rhombohedral CeLi2KBr6 (R3, no. 146) by r²SCAN+U => hull distance 45 meV atom⁻¹, volumetric mass density 3.66 g/cc
La5NSe4 (I4/mmm) by r²SCAN+rVV10 => cell volume per atom 26.4 A^3/atom
triclinic vanadium dioxide (VO2) (P-1, no. 2) by r²SCAN+U => B0 130 GPa; vs lab value: VO2 (monoclinic M1, P21/c): bulk modulus 194 GPa (single crystal, 300 K, single-crystal XRD equation of state)
La2IrB10 (Pbam) by r2SCAN => plasma frequency 3.20 eV, Fermi velocity vF (rms) 5.20 ×10⁵ m/s, figure of merit ρ0λ 25.7 ×10⁻¹⁶ Ω m², minimum plasma energy ħω_p 2.80 eV, max. plasma freq. 3.87 eV, electrical resistivity times electron mean free path (ρ·λ) for transport along the best axis 18.5 ×10⁻¹⁶ Ω m²